{"formula": "HfTa3C4", "sg": "P2/c", "xc": "r2SCAN", "volume [Å³/atom]": 11.4}
{"formula": "RuZr5Sb3", "sg": "#193", "xc": "r2SCAN", "volume [Å³/atom]": 21.3}
{"formula": "Mg4TeSe3", "sg": "#160", "xc": "HSE06", "volume [Å³/atom]": 28.1}
{"formula": "TaRhO4", "sg": "#109", "xc": "r2SCAN", "volume [Å³/atom]": 11.2}
{"formula": "BaZnBe2O4", "sg": "P-62c", "xc": "r2SCAN", "volume [Å³/atom]": 12.1}
{"formula": "BaIr", "sg": "R-3m", "xc": "r2SCAN", "volume [Å³/atom]": 36.7}
{"formula": "Ga2MgSc2", "sg": "#127", "expt.": "volume 20.07 Å³/atom (293 K, diffraction)", "xc": "r2SCAN", "volume [Å³/atom]": 19.9}
{"formula": "Ir7Tm4Ge6", "sg": "#229", "xc": "r2SCAN", "volume [Å³/atom]": 16.8}
{"formula": "Sn7GeO16", "sg": "#5", "xc": "r²SCANh", "volume [Å³/atom]": 11.4}
{"formula": "NbLuSi", "sg": "#129", "xc": "r2SCAN", "volume [Å³/atom]": 19.7}
{"formula": "Sc6Sb5Te", "sg": "#12", "xc": "r²SCAN+rVV10", "volume [Å³/atom]": 25.1}
{"formula": "BiHg8", "sg": "#2", "xc": "r2SCAN", "volume [Å³/atom]": 27.9}
{"formula": "Bi3Gd", "sg": "#194", "xc": "r2SCAN", "volume [Å³/atom]": 30.4}
{"formula": "RuHf16Zn15O48", "sg": "#1", "xc": "r2SCAN", "volume [Å³/atom]": 11.7}
{"formula": "Ba3SrNb2O9", "sg": "P-3m1", "expt.": "Ba3SrNb2O9 (P63/mmc): volume 16.33 Å³/atom (diffraction)", "xc": "r2SCAN", "volume [Å³/atom]": 15.7}
{"formula": "Ga3ZnNi3", "sg": "#230", "expt.": "volume 13.33 Å³/atom (diffraction)", "xc": "r2SCAN", "volume [Å³/atom]": 13.0}
{"formula": "CrB-type GaSc", "expt.": "volume 19.98 Å³/atom (diffraction)", "xc": "r²SCAN+rVV10", "volume [Å³/atom]": 19.7}
{"formula": "Al15YAs16S48", "sg": "#8", "xc": "optB86b-vdW", "volume [Å³/atom]": 21.7}
{"formula": "olivine-type Mg2SiSe4", "xc": "r²SCANh", "volume [Å³/atom]": 23.3}
{"formula": "Ir12Y36CO11", "sg": "#10", "case": "spin-unpolarized", "xc": "r2SCAN", "volume [Å³/atom]": 20.4}
{"formula": "Zr7Sc", "sg": "#71", "xc": "r2SCAN", "volume [Å³/atom]": 23.5}
{"formula": "NaAlSi3O8", "sg": "P-1", "expt.": "volume 12.69 Å³/atom (13 K, diffraction)", "xc": "r2SCAN", "volume [Å³/atom]": 12.7}
{"formula": "AlY2Si2", "sg": "#71", "expt.": "volume 20.17 Å³/atom (diffraction)", "xc": "r2SCAN", "volume [Å³/atom]": 20.4}
{"formula": "Ga2Ni6Nd3", "sg": "#229", "xc": "r2SCAN", "volume [Å³/atom]": 16.5}
{"formula": "Sn2Th", "sg": "#63", "expt.": "volume 27.79 Å³/atom (diffraction)", "xc": "r2SCAN", "volume [Å³/atom]": 28.6}
{"formula": "LiGeSbSe3", "sg": "#1", "xc": "r²SCAN+rVV10", "volume [Å³/atom]": 23.3}
{"formula": "copper(I) dicyanamide", "sg": "#63", "xc": "r²SCAN+rVV10", "volume [Å³/atom]": 12.7}
{"formula": "Ta2GeB", "sg": "#194", "xc": "r2SCAN", "volume [Å³/atom]": 14.7}
{"formula": "Zr10Si3Sb3H", "sg": "#189", "case": "spin-unpolarized", "xc": "r2SCAN", "volume [Å³/atom]": 19.8}
{"formula": "Nb2BaK2O7", "sg": "#139", "xc": "r2SCAN", "volume [Å³/atom]": 14.8}
{"formula": "Ga12In8CuLa11O48", "sg": "#1", "xc": "r²SCANh", "volume [Å³/atom]": 13.5}
{"formula": "Sc5Ti3N8", "sg": "R-3m", "xc": "PBEsol", "volume [Å³/atom]": 10.3}